DFT results

LDA gives MgCdZn2O4 (P4/mmm) a theoretical band gap of 0.17 eV.
MACE-MPA-0 (machine-learned potential) predicts that Ba2SbPO6 (Fm-3m) has a lowest zone-centre optic mode frequency (negative when imaginary) of -191.4 cm-1.
GW (G0W0@PBEsol) predicts that HfZrSn2O8 (P-4m2) has a theoretical Eg (direct) of 4.970 eV.
PBE+D3(BJ) gives HfMo3S8 (P-6m2) a mean atomic volume of 18.2 Å3/atom.
PET-OMAD-S (machine-learned potential) predicts that a sheet of indium monotelluride (+2% in-plane biaxial strain) has a lowest zone-centre optic mode frequency (negative when imaginary) of 29.25 cm-1.
PBEsol predicts that silver(II) oxide (I41/a) has a mean atomic volume of 13.2 Å3/atom. When AgO (I41/a) is measured, the volume is 13.31 Å³/atom (diffraction).
PET-OMat-S (machine-learned potential) gives silver orthoborate (R32) (+2.4% axial strain in the [0001] direction) a mean atomic volume of 14.1 Å3/atom. Experiment gives unstrained Ag3BO3 (R32) a volume of 13.59 Å³/atom (diffraction).
PBE gives aluminum arsenide ((111) plane strained biaxially by +2%) a ΔE vs. the undeformed cell of 8.520 meV per atom and a mean in-plane normal stress in the tension-positive convention of 2.826 GPa.
r2SCAN predicts that KMgNiO6I (P312) (+3.6% biaxial strain in the (0001) plane, other dimensions held) has a me* of 0.67 mₑ.
LDA gives W3MoS2Se6 (P3m1) (-3% [1-100] uniaxial strain, lateral dimensions fixed) a theoretical band gap of 0.57 eV.
PET-OMAD-S (machine-learned potential) gives Sc3GaAlN5 (Cm) (remark: without LO-TO splitting) a highest optical phonon frequency at Γ of 695 cm-1.
vdW-DF-C09 gives FeNiB2 (Amm2) (-2% axial strain in the [010] direction) a magnetic moment per atom of 0.18 μB per atom.
PBEsol gives NbZr3O8 (P-4m2) a mean atomic volume of 10.9 Å3/atom.
PBE gives YFeNi4Se8 (F-43m) a magnetic moment per atom of 0.05 μB per atom.
r2SCAN+rVV10 predicts that InGaSeTe (P-3m1) (+2% biaxial strain in the (0001) plane, other dimensions held) has a lowest zone-centre optic mode frequency (negative when imaginary) of 22.51 cm-1.
PBEsol predicts that lithium bismuthate (R-3c) has an a-axis lattice constant of 5.395 Å, a c lattice constant of 14.22 Å, a volumetric mass density of 7.335 g cm⁻³, an average nearest-neighbor distance of 1.949 Å, a minimum distance from Bi to its nearest neighbors of 2.110 Å and a longest Bi bond length in the first coordination shell of 2.110 Å.